Compound, Symmetry, System, Functional, Remark, Result, observed
Au3 C6 Co1 N6, "P-31m, No. 162", -, revTPSS, -, mean electron effective mass 1.57 electron masses, -
Cu2 Ga4 V1 Zr1, "P4mm, No. 99", -3% [100] uniaxial strain, HSE, -, "density of states within about 0.2 eV of the Fermi level 0.412 states/eV per atom; energy relative to the unstrained cell 6.027 meV/atom; uniaxial stress, positive in tension -3.966 GPa", -
CoNi5Al2, I4/mmm, -, HSE, doubtful, volume 11.4 Å³ per atom, -
RhNiAl2, Fm-3m, -, r²SCAN, -, density of states within about 0.2 eV of the Fermi level 0.591 states/eV per atom; mean Fermi velocity 5.027 10⁵ m/s, -
Ge1 Li8 O8 Sn1, "Amm2, No. 38", +1.5% [010]/[001] shear strain, mBJ, -, hole mass (harmonic mean over directions) 1.957 m_e, -
P4 Sc5 Se1, "R-3m, No. 166", -, HSE, -, formation energy -1.78 eV per atom, -
Bi1 O6 P1 Sr2, "Cmc21, No. 36", -, GGA-PBEsol, -, mean electron effective mass 0.91 electron masses, -
Cs2 Ge1 S4 Sn1 Sr1, "Cm, No. 8", -, mBJ, -, mean electron effective mass 0.61 electron masses, -
Cu5 In1 Zn4, "P4/mmm, No. 123", -, GGA-PBEsol, -, formation energy -0.06 eV per atom, -
C52H46Se4, "P-1, No. 2", -, HSE06+D3, -, calculated smallest direct gap 2.721 eV, -
TaAg2, Immm, -, PBEsol+SOC, doubtful, density of states within about 0.2 eV of the Fermi level 0.413 states/eV per atom, -
Pd2 Si2 U1, "I4/mmm, No. 139", under biaxial strain of +2.4% in the (001) plane, LDA (VWN), -, net magnetic moment 0.00 μB per atom, -
CsIrS2, R3m, -, GGA-PBEsol, -, lowest optical phonon at the zone centre (negative if imaginary) 67.58 cm⁻¹, -
Mg1 O3 Zn2, "I-4m2, No. 119", under biaxial strain of -1% in the (110) plane, GGA-PBEsol, -, lattice constant a 3.250 Å; lattice constant c 13.39 Å; density 4.770 g/cm³; mean distance to the nearest neighbour 1.969 Å; shortest distance from Mg to its first shell of neighbours 1.964 Å; longest distance from Mg to its first shell of neighbours 1.964 Å, -
Ni3 Ta4, "P6/mmm, No. 191", -, r²SCAN, -, density of states within about 0.2 eV of the Fermi level 0.840 states/eV per atom; shear modulus (Hill average) 127.8 GPa; Young's modulus (Hill average) 322.6 GPa; elastic constant C11 423.9 GPa; elastic constant C12 127.4 GPa; elastic constant C13 121.9 GPa, -
Pd2 W3, "I4/mmm, No. 139", -, r²SCAN, -, volume 15.3 Å³ per atom, -
Co4 Cu1 Ni1 Pt4, "Cm, No. 8", -, GGA-PBEsol, -, volume 12.6 Å³ per atom, -
CaCu4In, F-43m, at 6 GPa, r²SCAN, -, lattice constant a 7.067 Å; density 7.699 g/cm³; mean distance to the nearest neighbour 2.633 Å; shortest distance from In to its first shell of neighbours 2.928 Å; longest distance from In to its first shell of neighbours 3.060 Å; change in volume -5.304 %, -
Ge1 Ni6 Si1, "P4/mmm, No. 123", -2% [100] uniaxial strain, PET-OMat-S (machine-learned potential), -, "energy relative to the unstrained cell 2.577 meV/atom; uniaxial stress, positive in tension -3.656 GPa", -
F6 Rb1 Ru1 Tl1, "F-43m, No. 216", at the lattice parameters of KTlRuF6, r²SCAN, -, net magnetic moment 0.22 μB per atom, -
Cu6 Mn1 Rh2, "C2/m, No. 12", -, GGA-PBEsol, -, density 9.854 g/cm³; mean distance to the nearest neighbour 2.507 Å; lattice constant a 11.01 Å; lattice constant b 3.581 Å; lattice constant c 5.783 Å; β of the conventional cell 108.4 °, -
Cu2 Sb1 Y1, "P63/mmc, No. 194", -, PET-OMat-S (machine-learned potential), -, volume 19.0 Å³ per atom, -
Pb4 S5 Sn1, "R-3m, No. 166", -, GW (G0W0@r2SCAN), -, calculated band gap 0.43 eV, "Pb0.8Sn0.2S (alloy, Pnma): band gap 1.22 eV (295 K, diffuse reflectance)"
Ba1 Li1 Pt1, "P4/nmm, No. 129", -, r²SCAN, -, formation energy -0.64 eV per atom, -